Simulation summary

compound	symmetry	case	functional	remark	result	measured
Mg2Si2P3As	C2	sulfur-for-phosphorus substitution (site 1 of 2), with 6.67% sulfur	PBEsol	-	theoretical widest gap near the Fermi level 1.125 eV; theoretical gap between filled and empty levels 0.000 eV	-
Sr2MgPoO6	C2/m	-	DD-RSH-CAM	doubtful	theoretical widest gap near the Fermi level 4.114 eV	-
stishovite (SiO2)	P42/mnm	Na substituting for Si, 12.5% Na	r²SCAN	doubtful: the moment doesn't fit the electron count, so bands are partly filled on this k-mesh	theoretical widest gap near the Fermi level 5.359 eV; theoretical gap between filled and empty levels 0.000 eV	undoped SiO2 (P42/mnm): optical gap 8.75 eV (single crystal, 290 K, optical absorption threshold)
Ruddlesden-Popper Ba2SnO4	I4/mmm	Ir substituting for Sn, 1 in 5	HSE06	doubtful	theoretical widest gap near the Fermi level 1.682 eV	-
Pb4SSe2Te	Cmmm	-	HISS	-	theoretical widest gap near the Fermi level 0.832 eV; theoretical gap between filled and empty levels 0.832 eV	-
LiFeW2O8	C2/c	tin-for-iron substitution, on 1 of 4 sublattice sites	DD-PBE0	not the ground state	theoretical widest gap near the Fermi level 2.218 eV; theoretical gap between filled and empty levels 0.000 eV; net spin moment of the cell 14 μB; largest spin moment on one atom 3.988 μB	-
Cu6MnWSe8	P-4m2	neutral selenium-on-copper antisite defect (site 2 of 3), 32-atom supercell	PBE0	-	theoretical widest gap near the Fermi level 0.731 eV; theoretical gap between filled and empty levels 0.731 eV; net spin moment of the cell 7 μB; largest spin moment on one atom 4.132 μB	-
Sn3O4	P2_1/c	-	PBE0-1/3	-	theoretical widest gap near the Fermi level 3.556 eV; theoretical gap between filled and empty levels 3.556 eV	Sn3O4 (P21/c): band gap 2.61 eV (nanostructure, diffuse reflectance)
Ga5AlAs4Sb2	Pmm2	P substituting for Sb (next to 2 Al and 2 Ga), 12.5% P	HSE06	-	theoretical widest gap near the Fermi level 1.036 eV; theoretical gap between filled and empty levels 1.036 eV	-
Cs2NaYCl6	Fm-3m	-	HISS	-	theoretical widest gap near the Fermi level 7.286 eV; theoretical gap between filled and empty levels 7.286 eV	-
scheelite-type SrMoO4	I4_1/a	sodium-for-strontium substitution, on 1 of 8 sublattice sites	DD-r²SCANH	doubtful: a hybrid seldom loses a moment, so this one has probably kept a false state from its start	theoretical widest gap near the Fermi level 5.742 eV; theoretical gap between filled and empty levels 0.000 eV; net spin moment of the cell 0.000 μB; largest spin moment on one atom 0.000 μB	-
ZnTe	-	-	HSE06	-	theoretical widest gap near the Fermi level 2.158 eV; theoretical gap between filled and empty levels 2.158 eV	band gap 2.3 eV (bulk)
In5Ga2AlN8	P3m1	neutral nitrogen monovacancy (site 7 of 8), 48-atom supercell	HSE06	doubtful: the moment doesn't fit the electron count, so bands are partly filled on this k-mesh	theoretical widest gap near the Fermi level 1.233 eV; theoretical gap between filled and empty levels 0.000 eV; net spin moment of the cell 0.500 μB; largest spin moment on one atom 0.049 μB	-
InSiTe3	P-31m	copper-for-indium substitution, on 1 of 6 sublattice sites	HSE06	-	theoretical widest gap near the Fermi level 0.549 eV; theoretical gap between filled and empty levels 0.000 eV	-
LiN3	R-3m	-	r²SCAN	-	theoretical widest gap near the Fermi level 4.025 eV; theoretical gap between filled and empty levels 4.025 eV	-
wurtzite ZnO	P63mc	Te substituting for Zn, 1 in 18	DD-r²SCANH	doubtful	theoretical widest gap near the Fermi level 2.014 eV	undoped ZnO (wurtzite, P63mc): band gap 3.37 eV
β-ZnMoO4	-	gold-for-molybdenum substitution, on 1 of 4 sublattice sites	DD-RSH-CAM	-	theoretical widest gap near the Fermi level 1.431 eV; theoretical gap between filled and empty levels 1.127 eV; net spin moment of the cell 1 μB; largest spin moment on one atom 0.503 μB	undoped ZnMoO4 (wolframite, P2/c): band gap 3.22 eV
Ba2SrNBi	P4/mmm	neutral lithium interstitial defect, 30-atom supercell	HSE06	doubtful	theoretical widest gap near the Fermi level 0.532 eV	-
La2FeAlO6	I4/m	Cd substituting for Fe, 1 in 4	SCAN0	not the ground state; doubtful	theoretical widest gap near the Fermi level 3.242 eV	-
Zn2PN3	Cm	Ge substituting for Zn, 1 in 12	HSE06	-	theoretical widest gap near the Fermi level 2.551 eV; theoretical gap between filled and empty levels 2.551 eV	Zn2PN3 (Cmc21): optical gap 3.7 eV (at an unstated temperature, by diffuse reflectance spectroscopy, on a powder)
Mg2ZnO3	P-3m1	aluminum-for-zinc substitution, on 1 of 4 sublattice sites	r²SCAN	-	theoretical widest gap near the Fermi level 3.787 eV; theoretical gap between filled and empty levels 0.000 eV	-
LiCa4B3N6	Im-3m	silicon-for-boron substitution, on 1 of 6 sublattice sites	GW (G0W0 from r²SCAN)	-	theoretical widest gap near the Fermi level 1.791 eV; theoretical gap between filled and empty levels 1.791 eV	-
InGa6AlSb8	P1	neutral gallium monovacancy (site 5 of 6), 32-atom supercell	HSE06	-	theoretical widest gap near the Fermi level 0.536 eV; theoretical gap between filled and empty levels 0.000 eV	-
ordered WS0.25Te1.75	Cm	antimony-for-tellurium substitution (site 2 of 7), on 1 of 14 sublattice sites	r²SCAN	-	theoretical widest gap near the Fermi level 0.651 eV; theoretical gap between filled and empty levels 0.000 eV	-